BaNb2O3 in I4/mmm, tetragonal
functional: r²SCAN
heat of formation: -2.5 eV per atom

Cs3BiO3 in P213
functional: an optimally tuned hybrid (PBE-based)
tuned fraction of short-range exact exchange: 20.9 %
spread of the WF selected for tuning: 2.90 Å²

NH4TlGe2Cl6 in Pc, monoclinic, carriers: holes
functional: HSE
HSE06 hole effective mass along the lightest direction: 0.44 m_e
maximum effective mass of holes over all directions with the HSE06 hybrid functional: 0.78 m_e
assured DOS mass m_d* for holes from HSE06: 0.60 m_e
valence band complexity factor N_v*K* from HSE06: 1.0
assured hole complexity factor calculated with the HSE06 hybrid functional: 1.0
HSE06 minimum direct VB1–VB2 splitting near the VBM: 0.61 eV

Y6Ni3Rh3Bi4Sb2 in Pmm2, orthorhombic, (001) surface, spin polarization neglected
functional: r²SCAN
surface energy per unit area: 1.0 J/m^2

CsCl-type RbI in Pm-3m
functional: r2SCAN+rVV10
calculated energy gap: 4.2 eV
experimental value: RbI (rocksalt, Fm-3m): band gap = 6.1 eV

Mn6Ni16Si7 G-phase
functional: r²SCAN
heat of formation: -0.5 eV per atom

PdGa15RhSn7O40 in P1, triclinic
functional: r2SCANh
calculated band gap with SOC: 2.07 eV
density: 5.95 g/cm3
E_hull (compound itself excluded from the hull): 104 meV per atom

Hf2TaSi2 in P4/mbm, tetragonal, (201) surface
functional: GGA-PBEsol
surface energy per unit area: 2.4 J/m^2

Ti5MoN6 in P4/mmm
functional: r²SCAN
net magnetic moment μ: 0.0 μB/atom

UZr3C4 in I4132, (100) surface
functional: r²SCAN
NH3 adsorption energy ΔE_ads in the molecular state from r2SCAN: -0.83 eV

Sc2Fe2RuAl in C2/m, monoclinic
functional: r²SCAN
heat of formation: -0.4 eV per atom

SiO2 in P6/mmm, hexagonal
functional: HSE
calculated direct band gap: 7.13 eV
experimental value: SiO2 (P42/mnm): optical gap = 8.75 eV (single crystal, 290 K, optical absorption threshold)

In7Cl9 in Pa-3, cubic
functional: r2SCAN+rVV10
calculated energy gap: 2.2 eV

TbFeAl2 in Cmcm, orthorhombic, (010) surface
functional: r²SCAN
surface energy per unit area: 1.2 J/m^2

Bi5As11O23 in P1, triclinic
functional: r²SCAN
net magnetic moment μ: 0.0 μB/atom

ScAl2BO6 in Pnma, orthorhombic
functional: HSE
calculated energy gap: 6.6 eV